ordered In0.5Ga0.5N [#156] by LDA => V/N 13.0 Å3/atom
MoRuN2 [#156], under 10 GPa pressure by r²SCAN => V/N 9.8 Å3/atom
HfVS4 [#187], antiferromagnetic order between adjacent (10-10) planes by PBE+D3(BJ) => V/N 18.8 Å3/atom
breithauptite (nickel antimonide) by LDA => V/N 16.6 Å3/atom [experimental value: volume 17.22 Å³/atom (diffraction)]
Pb2Sn2S3Te [#47] by PET-OMat-S (machine-learned potential) => V/N 28.2 Å3/atom
selenium dioxide (SeO2) [#26], (001) biaxial strain, ε = +2% by PET-OMAD-S+D3(BJ) (machine-learned potential) => V/N 13.8 Å3/atom [experimental value: unstrained SeO2 (P42/mbc): volume 14.58 Å³/atom (139 K, diffraction)]
germanium nitride (Ge3N4) [#159], (10-10) biaxial strain, ε = -1% by PBEsol => V/N 12.3 Å3/atom
La2Zr2O7 [Fd-3m], +3% uniaxial strain along [001] by r²SCAN => V/N 14.5 Å3/atom [experimental value: unstrained La2Zr2O7 (Fd-3m): volume 14.26 Å³/atom (diffraction)]